Simulation summary

formula & symmetry & functional & result & experiment \\
\hline
Cd2Se3S & Pm & strained cells' stresses (r²SCAN+rVV10) & longitudinal elastic stiffness given to AMSET 84 GPa & - \\
calcium lanthanum yttrium telluride Ca2LaY5Te8 & P4/mmm & r²SCAN+rVV10, from the optical spectrum & Drude plasma frequency 4.67 eV & - \\
GaAl3O6 & R3 & HSE06 & calculated smallest direct band-gap energy Eg,dir 6.91 eV & GaAl3O6 (alloy, R-3c): band gap 7.88 eV (film, XPS energy-loss onset) \\
Mg6CuAg2In2Al & P4/mmm & r²SCAN & volume per atom 19.3 Å^3/atom & - \\